Q: What does optPBE-vdW give for Cd_In in InGaSe₃ (P2₁/m) (on 1 of 8 sublattice sites)?
A: The calculated largest energy gap near the Fermi level is 0.589 eV and the calculated energy separation between the highest filled and lowest empty states is 0.000 eV.

Task: estimate the LDA result for Na substituting for K in KICl2 (P63/mmc) (1 in 8).
Answer: calculated largest energy gap near the Fermi level 1.650 eV and calculated energy separation between the highest filled and lowest empty states 1.650 eV

Q: What does PBE0 give for Na substituting for Si (site 2 of 2) in 4H-SiC (P63mc) (1 in 16) (remark: doubtful)?
A: The calculated largest energy gap near the Fermi level is 0.966 eV, the total magnetization of the cell is 0.500 Bohr magnetons and the largest local magnetic moment (spin contribution) is 0.120 Bohr magnetons.
Experimentally, undoped SiC (4H polytype, P63mc) has a band gap of 3.26 eV.

Task: estimate the DD-r2SCANH result for Si_As in H₂InAsO₅ (P1̄) (on 1 of 4 sublattice sites).
Answer: calculated largest energy gap near the Fermi level 4.812 eV, calculated energy separation between the highest filled and lowest empty states 4.812 eV, total magnetization of the cell 1 Bohr magnetons and largest local magnetic moment (spin contribution) 0.734 Bohr magnetons

Task: estimate the HSE12s result for a nanosheet of TiSnS₃Se.
Answer: calculated largest energy gap near the Fermi level 1.381 eV and calculated energy separation between the highest filled and lowest empty states 1.381 eV

Task: estimate the rev-vdW-DF2 result for Pt_Ge in α-germanium(II) selenide (Pnma) (12.5% Pt substitution).
Answer: calculated largest energy gap near the Fermi level 0.372 eV and calculated energy separation between the highest filled and lowest empty states 0.372 eV
Measurements on undoped GeSe (Pnma) find a band gap of 1.2 eV (optical).

Task: estimate the HSE06 result for Sc substituting for Hg in cinnabar-type HgSe (P3221) (1 in 12).
Answer: calculated largest energy gap near the Fermi level 0.429 eV and calculated energy separation between the highest filled and lowest empty states 0.000 eV
Measurements on undoped HgSe (F-43m) find a band gap of 0.0 eV (zero-gap material).

Task: estimate the HSE06 result for KSb2Se4 (P-1).
Answer: calculated largest energy gap near the Fermi level 1.499 eV and calculated energy separation between the highest filled and lowest empty states 1.499 eV

Task: estimate the HSE06 result for Rb2Co2NiS4 (Fmmm).
Answer: calculated largest energy gap near the Fermi level 1.980 eV, calculated energy separation between the highest filled and lowest empty states 1.980 eV and largest local magnetic moment (spin contribution) 1.057 Bohr magnetons

Task: estimate the r2SCAN+rVV10 result for neutral v_As (site 5 of 5) in In₅GaAs₅Sb (Cm) (supercell size: 36 atoms).
Answer: calculated largest energy gap near the Fermi level 0.422 eV and calculated energy separation between the highest filled and lowest empty states 0.000 eV

Q: What does HSE06 give for Si substituting for Sb in Y3SbO7 (Cmcm) (1 in 4)?
A: The calculated largest energy gap near the Fermi level is 3.054 eV, the calculated energy separation between the highest filled and lowest empty states is 2.104 eV, the total magnetization of the cell is 1 Bohr magnetons and the largest local magnetic moment (spin contribution) is 0.437 Bohr magnetons.

Q: What does M06-SX give for WMo₃S₂Se₆ (Pm)?
A: The calculated largest energy gap near the Fermi level is 1.531 eV and the calculated energy separation between the highest filled and lowest empty states is 1.531 eV.

Task: estimate the HSE06 result for Ge substituting for Al in Ga6AlAs5Sb2 (R3m) (1 in 4).
Answer: calculated largest energy gap near the Fermi level 0.342 eV and calculated energy separation between the highest filled and lowest empty states 0.000 eV

Q: What does HSE06 give for MgHg4Te5 (Cm)?
A: The calculated largest energy gap near the Fermi level is 0.494 eV and the calculated energy separation between the highest filled and lowest empty states is 0.494 eV.

Q: What does HSE06+D3(BJ) give for neutral Oᵢ in anhydrous lithium hydroxide (LiOH) (P4/nmm) (supercell size: 48 atoms)?
A: The calculated largest energy gap near the Fermi level is 5.763 eV and the calculated energy separation between the highest filled and lowest empty states is 5.763 eV.

Q: What does RS-DDH give for ordered In₀.₅Al₀.₅P (Pmm2)?
A: The calculated largest energy gap near the Fermi level is 2.164 eV and the calculated energy separation between the highest filled and lowest empty states is 2.164 eV.
When In0.5Al0.5P (alloy, F-43m) is measured, the smallest direct gap is 2.61 eV (film, 6e+17 carriers per cm³, p-type cladding layer in laser structure, photoreflectance).